First-principles data

Within PBEsol, orthorhombic Ce2O2Cl5 (space group Cmmm, orthorhombic) is found to have a lattice parameter a of 8.336 angstrom, a unit cell dimension b of 13.70 angstrom, a lattice constant c of 4.116 angstrom, a mass density of 3.459 g cm⁻³ and a mean NN distance of 2.449 angstrom. Within HSE06, tetragonal Cs2ScI5 (space group P4/mmm, tetragonal) (-1.5% strain applied along the [001] axis) is found to have a lattice parameter a of 8.496 angstrom, a lattice constant c of 5.693 angstrom, a mass density of 3.820 g cm⁻³, a mean NN distance of 3.186 angstrom, a shortest center-to-vertex distance in the I coordination polyhedron of 2.846 angstrom and a maximum first-shell bond length around iodine of 2.878 angstrom. Within r2SCAN, orthorhombic dizirconium silicide (space group Pnma, orthorhombic) (ε_biax = -1.2% in the (001) plane) is found to have a lattice parameter a of 7.022 angstrom, a unit cell dimension b of 3.840 angstrom, a lattice constant c of 8.697 angstrom, a mass density of 5.963 g cm⁻³, a mean NN distance of 2.743 angstrom and a shortest center-to-vertex distance in the Zr coordination polyhedron of 2.716 angstrom. Experimentally, unstrained Zr2Si (Al2Cu type, I4/mcm) has a density of 6.04 g/cm³. Al4NAs3 (space group Amm2) (at 6 GPa) was studied in r2SCAN, where its lattice parameter a equals 3.693 angstrom, its unit cell dimension b equals 7.475 angstrom, its lattice constant c equals 10.45 angstrom, its mass density equals 3.992 g cm⁻³, its mean NN distance equals 2.151 angstrom and its shortest center-to-vertex distance in the Al coordination polyhedron equals 1.943 angstrom. Within r2SCAN, higher manganese silicide Mn4Si7 (+1.6% strain applied along the [001] axis) is found to have a lattice parameter a of 5.440 angstrom, a lattice constant c of 17.42 angstrom, a mass density of 5.364 g cm⁻³, a mean NN distance of 2.295 angstrom, a shortest center-to-vertex distance in the Si coordination polyhedron of 2.266 angstrom and a maximum first-shell bond length around silicon of 2.872 angstrom. Measurements on unstrained Mn4Si7 (tetragonal Mn4Si7 type, P-4c2) find a density of 5.186 g/cm³. Measurements on unstrained Mn4Si7 (tetragonal, P-4c2) find a = 5.526, c = 17.516 Å (powder diffraction file). orthorhombic La4In5S13 (space group Pbam, orthorhombic) was studied in r2SCAN, where its lattice parameter a equals 11.91 angstrom, its unit cell dimension b equals 21.76 angstrom, its lattice constant c equals 4.034 angstrom, its mass density equals 4.912 g cm⁻³ and its mean NN distance equals 2.651 angstrom. Experimentally, it has a = 11.843, b = 21.393, c = 4.061 Å (diffraction, on the paper's own axes) and a density of 4.99 g/cm³ (Nd4In5S13 type, X-ray density, X-ray diffraction). Within r2SCAN, monoclinic Sc6TeS4 (space group C2/m, monoclinic) is found to have a lattice parameter a of 6.313 angstrom, a unit cell dimension b of 11.55 angstrom, a lattice constant c of 6.358 angstrom, a mass density of 3.978 g cm⁻³, a mean NN distance of 2.595 angstrom and a ∠(a, c) of the conventional cell of 108.8 deg. monoclinic NiSbSe4 (space group C2/m, monoclinic) (at 0.5 gigapascals) was studied in r²SCAN+rVV10, where its lattice parameter a equals 11.60 angstrom, its unit cell dimension b equals 3.677 angstrom, its lattice constant c equals 6.324 angstrom, its mass density equals 6.218 g cm⁻³, its mean NN distance equals 2.470 angstrom and its shortest center-to-vertex distance in the Se coordination polyhedron equals 2.413 angstrom. Within PBEsol, tetragonal Co2Ag3Al3 (space group P4/mmm, tetragonal) (at 2.5 gigapascals) is found to have a lattice parameter a of 3.001 angstrom, a lattice constant c of 12.23 angstrom, a mass density of 7.878 g cm⁻³, a mean NN distance of 2.529 angstrom, a shortest center-to-vertex distance in the Al coordination polyhedron of 2.382 angstrom and a maximum first-shell bond length around aluminum of 3.272 angstrom. Within PBEsol, hexagonal silver bromide (space group P6_3mc, hexagonal) (at 3 gigapascals) is found to have a lattice parameter a of 4.327 angstrom, a lattice constant c of 6.634 angstrom, a mass density of 5.798 g cm⁻³, a mean NN distance of 2.589 angstrom and a mean distance d_avg of the 4 nearest atoms from the Ag site of 2.601 angstrom. Experiment gives AgBr (rock salt, Fm-3m) at ambient pressure a density of 6.476 g/cm³ (single crystal, 300 K, X-ray). Within r2SCAN, monoclinic ZrTa3Pt2Ge4 (space group Cm, monoclinic) (+0.5% strain applied along the [001] axis) is found to have a lattice parameter a of 10.59 angstrom, a unit cell dimension b of 3.681 angstrom, a lattice constant c of 9.779 angstrom, a mass density of 12.94 g cm⁻³, a mean NN distance of 2.553 angstrom and a shortest center-to-vertex distance in the Ge coordination polyhedron of 2.394 angstrom. tetragonal gadolinium tantalate (space group I4_1/a, tetragonal) was studied in PBEsol, where its lattice parameter a equals 5.223 angstrom, its lattice constant c equals 11.00 angstrom, its mass density equals 8.903 g cm⁻³ and its mean NN distance equals 1.959 angstrom. Within HSE06, orthorhombic Cs4Au2AsP (space group Amm2, orthorhombic) (-0.8% strain applied along the [100] axis) is found to have a lattice parameter a of 6.776 angstrom, a unit cell dimension b of 11.07 angstrom, a lattice constant c of 7.803 angstrom, a mass density of 5.852 g cm⁻³, a mean NN distance of 3.056 angstrom and a shortest center-to-vertex distance in the As coordination polyhedron of 2.512 angstrom. beta-lead(II) oxide (space group Pbcm, orthorhombic) (-1% strain applied along the [010] axis) was studied in r²SCAN+rVV10, where its lattice parameter a equals 5.927 angstrom, its unit cell dimension b equals 5.447 angstrom, its lattice constant c equals 4.735 angstrom, its mass density equals 9.699 g cm⁻³, its mean NN distance equals 2.233 angstrom and its shortest center-to-vertex distance in the O coordination polyhedron equals 2.233 angstrom. Experiment gives PbO (Pbcm) a = 5.489, b = 5.891, c = 4.775 Å (diffraction, on the paper's own axes). Experiment gives unstrained PbO (massicot, β, Pbcm) a density of 9520 kg/m³. orthorhombic bromine (space group Cmce, orthorhombic) was studied in r²SCAN+D3(BJ), where its lattice parameter a equals 6.849 angstrom, its unit cell dimension b equals 4.190 angstrom, its lattice constant c equals 8.684 angstrom, its mass density equals 4.260 g cm⁻³, its mean NN distance equals 2.354 angstrom and its shortest interatomic distance involving Br equals 2.354 angstrom. In the lab, Br (Cmce) shows a = 6.567, b = 4.468, c = 8.694 Å (5 K, diffraction, on the paper's own axes) and a density of 4.1 g/cm³ (orthorhombic). Within r2SCAN, karrooite (magnesium dititanate) (ε_biax = +1.6% in the (010) plane) is found to have a lattice parameter a of 3.798 angstrom, a unit cell dimension b of 9.599 angstrom, a lattice constant c of 10.16 angstrom, a mass density of 3.586 g cm⁻³, a mean NN distance of 1.896 angstrom and a shortest center-to-vertex distance in the O coordination polyhedron of 1.806 angstrom. In experiments on MgTi2O5 (Cmcm), a = 3.739, b = 9.719, c = 10.016 Å (powder XRD, on the paper's own axes). In experiments on unstrained MgTi2O5 (Cmcm), the density is 3.66 g/cm³ (theoretical full density).